## AlAsBSb (R3m), at 1 gigapascals
DFT (PBEsol) results
cell parameter a: 3.263 Å
c-axis length: 24.37 Å
mass per unit volume: 5.197 g/cm³
average nearest-neighbor distance ⟨d_NN⟩: 2.229 Å
mean distance between the Al site and its first-shell neighbors: 2.579 Å

## Fe₂Mn (Fmmm)
DFT (PBE) results
average volume per atom: 11.3 Å³ per atom

## AgLaO₂ (P6̄m2)
DFT (PBEsol) results
DOS at E_F: 0.064 states/eV per atom

## calcite-type gallium borate
HSEsol results
calculated E_g^dir: 5.647 eV

## Mn3OF5 (P-1), +3% biaxial strain in the (001) plane
DFT (PBEsol) results
remark: not the ground state
density of states within about 0.4 eV of the Fermi energy: 0.182 states/eV per atom
spin polarization near the Fermi level: 99.92 %
maximum atom-resolved spin moment: 4.101 μ_B
strain-induced change in total energy: 10.37 meV atom⁻¹
avg. in-plane stress (+ = tension): 4.379 GPa

## Ba₂O₆SbV (Pm)
DFT (PBEsol) results
average volume per atom: 17.5 Å³ per atom

## Al₂BaHfO₆ (I4̄2m)
SevenNet-l3i5 (machine-learned potential) results
remark: without LO-TO splitting
ω_max(Γ): 672 cm⁻¹

## Al₃GaIn₂N₆ (Cm)
DFT (PBE) results
m_e*: 0.20 m_0

## C₃Nb₄Si MAX phase
DFT (PBEsol) results
remark: without LO-TO splitting
ω_max(Γ): 651 cm⁻¹

## Cr₅N₁₂Ta₅ (P321)
HSE06 hybrid DFT results
net spin moment: 0.52 Bohr magnetons per atom

## AsBiInSb (R3m)
DFT (PBEsol) results
mass per unit volume: 8.038 g/cm³
average nearest-neighbor distance ⟨d_NN⟩: 2.942 Å
cell parameter a: 4.124 Å
c-axis length: 21.90 Å
average In-site bond length (6 nearest neighbors): 3.074 Å

## Br₃Cl₃Ge₂Rb₂ (P4̄m2), at the lattice parameters of Cs₂Ge₂Cl₃Br₃
HSE06@PBE results
calculated E_g^dir: 0.988 eV

## NaCl-type tin(II) sulfide
SCAN results
average volume per atom: 24.4 Å³ per atom
expt.: volume 24.39 Å³/atom (diffraction)

## AlGaO3 (R3c), +1% uniaxial strain along [0001], other dimensions held
MACE-MPA-0+D3(BJ) (machine-learned potential) results
strain-induced change in total energy: 1.044 meV atom⁻¹
uniaxial stress (tension positive): 3.635 GPa

## hexagonal diamond Sn (P63/mmc), -1% biaxial strain in the (11-20) plane
DFT (PBEsol) results
average volume per atom: 34.4 Å³ per atom
expt.: unstrained Sn (I41/amd): volume 27.05 Å³/atom (diffraction)

## Mn₄O₁₃Sn₄ (F4̄3m)
PBE+U results
cell parameter a: 9.955 Å

## Au2ZnGeS4 (I-42m), at 6 GPa
DFT (PBE) results
average volume per atom: 20.3 Å³ per atom

## Al₄As₃P (Pmm2), (001) biaxial strain, ε = +1%
DFT-LDA results
remark: doubtful
m_e*: 0.30 m_0

## rock-salt indium(III) nitride (Fm3̄m)
MACE-MPA-0 (machine-learned potential) results
polycrystalline longitudinal sound velocity: 5.986 km s⁻¹
aggregate shear-wave velocity V_S: 3.373 km s⁻¹
θ_D from the mean sound velocity: 475.9 K
expt.: InN (P63mc): Debye temperature 660 K (298 K)

## TiPtSi (F-43m), on the lattice of TiNiSi
GW (G0W0 from PBE) results
calculated E_g^dir: 2.692 eV

## Cs2NaInCl6 (Fm-3m), -1.6% biaxial strain in the (001) plane
PET-OMAD-S+D3(BJ) (machine-learned potential) results
average volume per atom: 26.9 Å³ per atom

## FeNi₂Pt (R3m)
PET-OMat-S (machine-learned potential) results
average volume per atom: 12.6 Å³ per atom

## Ca₂Si (dicalcium silicide) (Fm3̄m)
DFT (PBE) results
Voigt–Reuss–Hill shear modulus: 24.80 GPa
VRH-averaged elastic modulus E: 60.84 GPa
elastic stiffness c11: 83.22 GPa
elastic stiffness c12: 14.03 GPa
elastic stiffness c44: 19.80 GPa

## SOD-magnesia
GW (G0W0 from PBE) results
calculated bandgap: 5.33 eV
expt.: MgO (Fm-3m): band gap 7.8 eV

## CNb₂P MAX phase
DFT (PBEsol) results
remark: without LO-TO splitting
ω_max(Γ): 629 cm⁻¹

## VOF (vanadium(III) oxyfluoride) (R3̄m)
DFT-LDA results
maximum atom-resolved spin moment: 1.901 μ_B
relative energy E_rel (reference: R3̄ structure): -3.27 meV atom⁻¹

## Na2O (Pnma), +3% uniaxial strain along [100]
r2SCAN meta-GGA results
remark: doubtful
reciprocal of the direction-averaged inverse hole effective mass: 1.979 m_0

## cubic strontium fluoride, (110) biaxial strain, ε = +1%
DFT (PBEsol) results
average volume per atom: 16.1 Å³ per atom
expt.: unstrained SrF2 (Fm-3m): volume 15.54 Å³/atom (diffraction)

## MoSe₄Zr (P6̄m2), (0001) biaxial strain, ε = -1%
rev-vdW-DF2 results
average volume per atom: 22.4 Å³ per atom

## rock-salt TiN (Fm-3m), +1% biaxial strain in the (001) plane
GFN1-xTB (tight binding) results
strain-induced change in total energy: 2.547 meV atom⁻¹
avg. in-plane stress (+ = tension): 3.679 GPa

## Ga₄SSe₃ (P3m1)
PBE+D3(BJ) results
calculated bandgap: 0.96 eV

## alpha-silicon nitride (P31c)
BLYP results
calculated bandgap: 4.80 eV
expt.: optical gap 5.6 eV (powder, diffuse reflectance edge)